Calculated properties

Crystal, Symmetry, Case, experiment, Functional, Remark, Result
rock-salt InSb, Fm-3m, -, "InSb (F-43m): shear modulus = 23 GPa (isotropic average); InSb (zincblende, F-43m): Young's modulus = 61.9 GPa (isotropic polycrystal average)", DFT-LDA, -, electronic DOS in a window of about ±0.2 eV centered on the Fermi energy 0.612 states/eV per atom; mean Fermi velocity ⟨v_F⟩ 10.03 10⁵ m/s; Voigt–Reuss–Hill shear modulus 19.60 GPa; isotropic Young's modulus in the Voigt–Reuss–Hill (VRH) scheme 53.23 GPa; elastic modulus C11 135.5 GPa; elastic modulus C12 25.71 GPa
anti-NiAs-type niobium(III) nitride, -, -, -, DFT (PBE), without LO-TO splitting, ω_max(Γ) 636 1/cm
orthorhombic MnFePtNi, Pmmm, -, -, DFT (PBEsol), doubtful: it includes the strain energy of another functional's geometry, formation energy per atom -0.08 eV atom⁻¹
monoclinic Ta₂As₃P, Cm, +2% uniaxial deformation along [001], -, DFT (PBE), without LO-TO splitting, ω_max(Γ) 331 1/cm
rhombohedral Li₂PBiO₆, R3, -, -, DFT (PBEsol), doubtful, harmonic mean of the directional hole effective masses 3.283 m0
WZ indium monophosphide, -, -, "InP (P63mc): band gap = 1.42 eV (nanostructure, 300 K, photoluminescence)", hybrid DFT (HSE06), -, calculated E_g (direct) 1.411 eV
hexagonal YHf₂Zr, P6̄m2, at 1 GPa, -, DFT (PBEsol), -, (V − V_0)/V_0 -1.140 %
trigonal W₂SeTe₃, P3m1, -, -, PBE0, -, calculated E_g (direct) 2.081 eV
tetragonal SnMgS₂, P4mm, at the lattice parameters of SnCdS₂, -, rev-vdW-DF2, -, "mean nearest-neighbor separation 2.600 angstrom; ⟨d_NN⟩ (Mg site, 4-fold coordination) 2.523 angstrom"
ScGa2AlN4, P3m1, -, -, DFT (PBE), -, electron effective mass 0.23 m0
Li4AgInSn2, R-3m, +1.5% uniaxial strain along [11-20], -, DFT (PBE), -, volume per atom 18.8 Å3/atom
W3AlC2, P63/mmc, "+2.25% biaxial strain in the (0001) plane, other dimensions held", -, DFT-LDA, doubtful, E(ε) − E(0) 21.41 meV/atom
spinel cobaltosic oxide, -, -1.5% isotropic strain within the (111) plane, -, DFT (PBEsol), not the ground state; doubtful: the gap is so narrow that the bands may be crossed or inverted, calculated E_g 0.09 eV
cubic rubidium bromide, Pm3̄m, -2% isotropic strain within the (001) plane, -, PET-OMat-S+D3(BJ) (machine-learned potential), -, E(ε) − E(0) 3.626 meV/atom; average in-plane stress (σ_xx + σ_yy)/2 (tensile > 0) -0.864 GPa
trigonal Pb₂CGe, P3m1, -, -, DFT-LDA, -, θ_D^el 208.8 K
TiSiO4, C2, +4.5% uniaxial strain along [001], -, MACE-MPA-0 (machine-learned potential), -, E(ε) − E(0) 8.887 meV/atom; uniaxial normal stress (compression negative) 3.627 GPa
GeSi3, R3m, -, -, GFN1-xTB (tight binding), -, volume per atom 22.5 Å3/atom
monoclinic GaAl₃As₃Sb, Cm, -, -, DFT-LDA, -, calculated E_g (direct) 1.023 eV
orthorhombic YReIr₂Si₂, Cmmm, -, -, DFT (PBE), -, "mass density 11.94 g/cm³; mean nearest-neighbor separation 2.581 angstrom; lattice constant a 5.524 angstrom; cell parameter along the b axis 9.663 angstrom; c-axis length 3.730 angstrom; ⟨d_NN⟩ (Ir site, 8-fold coordination) 2.612 angstrom"
LiAg2PS4, I-42m, -, -, PET-OMat-S (machine-learned potential), -, bulk modulus B 43 GPa
Ba3In2O6, I4/mmm, -1.6% biaxial strain in the (100) plane, -, DFT (PBE), -, harmonic mean of the directional hole effective masses 1.057 m0; E(ε) − E(0) 3.090 meV/atom; average in-plane stress (σ_xx + σ_yy)/2 (tensile > 0) -1.831 GPa
HfTe2, P-3m1, -, -, r2SCAN+rVV10, -, volume per atom 30.9 Å3/atom
rhombohedral TiCrCo₂Sb₂, R3m, +0.5% uniaxial deformation along [112̄0], -, DFT (PBEsol), -, c-axis length 19.96 angstrom; mass density 7.909 g/cm³; mean nearest-neighbor separation 2.474 angstrom; shortest bond length from Cr to its first coordination sphere 2.473 angstrom; first-shell Cr bond distance (max.) 2.531 angstrom; average lateral strain -0.150 %
marcasite-type cobalt diantimonide, -, -3% isotropic strain within the (010) plane, -, MACE-MPA-0 (machine-learned potential), -, E(ε) − E(0) 21.96 meV/atom; average in-plane stress (σ_xx + σ_yy)/2 (tensile > 0) -5.845 GPa